Computed values

With r2SCAN+rVV10, we obtain for AlGe2Se in #164 a mean electron mass of 0.38 m_e.

In the lab, Tl3SbS3 (R3m) shows an electron mass of 0.12 m_e (10 K, from exciton line shapes in wavelength-modulated reflection). Calculations on Tl3SbS3 in #160 with r2SCAN yield a mean electron mass of 0.58 m_e.

Calculations on zirconium dibromide (ZrBr2) in #160 with r2SCAN yield a mean electron mass of 0.69 m_e.

With r2SCAN, we obtain for valentinite (antimony trioxide) a mean electron mass of 0.58 m_e.

Calculations on molybdenum trioxide (MoO3) in #14 with r2SCAN+D4 yield a mean electron mass of 0.89 m_e.

With r2SCAN+rVV10, we obtain for Tl2Na2P2S6 in #12 a mean electron mass of 0.51 m_e.

With r2SCAN+rVV10, we obtain for Ge2SiH in #2 a mean electron mass of 0.29 m_e.

With r2SCAN, we obtain for YSBr in #59 a mean electron mass of 0.99 m_e.

With r2SCAN, we obtain for GaTeI in Pnnm a mean electron mass of 0.44 m_e.

Calculations on KAuTe2 in P4/mbm with r2SCAN+rVV10 yield a mean electron mass of 0.61 m_e.

Calculations on AlBiTeO6 in #182 with r2SCAN yield a mean electron mass of 0.59 m_e.

With r2SCAN+rVV10, we obtain for GaFeAg2S4 in #82 a mean electron mass of 4.45 m_e.

With r2SCAN+D4, we obtain for ordered MoTe0.5S1.5 in #156 a mean electron mass of 0.62 m_e.

With r2SCAN, we obtain for BaLi2GeO4 in #121 a mean electron mass of 0.48 m_e.

With r2SCAN+rVV10, we obtain for Cs2HfCl6 in Fm-3m a mean electron mass of 2.26 m_e.

With r2SCAN, we obtain for Cd2SeBr2 in #119 a mean electron mass of 0.24 m_e.